Simulation summary

Li2PbGeCl6 [R3] was studied in HSE06, where its theoretical energy band gap equals 4.76 eV.
Within PBEsol, Be$_2$HgZnS$_4$ [No. 8] is found to have a polycrystalline transverse sound velocity of 2.717 km s⁻¹ and an elastic Debye temperature θ$_D$ of 345.5 K.
CsAuF$_5$ [No. 12] was studied in HSE06, where its theoretical energy band gap equals 0.00 eV.
α-trimagnesium diantimonide (+1% uniaxial strain parallel to [0001]) was studied in r²SCAN, where its mean lateral strain ε$_{lat}$ equals -0.170 %.
Within SevenNet-0 (machine-learned potential), KPdO$_6$Br [No. 149] is found to have an average volume per atom of 15.7 A^3/atom.
In the lab, LiCu2Si (Fm-3m) shows a volume of 12.04 Å³/atom (diffraction). LiCu$_2$Si [No. 225] was studied in r²SCAN, where its average volume per atom equals 11.6 A^3/atom.
Within PET-OMat-S (machine-learned potential), Ca$_3$W$_2$P$_6$ [No. 139] is found to have a heat of formation of -0.52 eV per atom.
Pt4S2Se5Te [P3m1] (+0.5% biaxial strain in the (0001) plane) was studied in r2SCAN+D3(BJ), where its lowest zone-center optical phonon frequency (negative if imaginary) equals 21.34 cm⁻¹.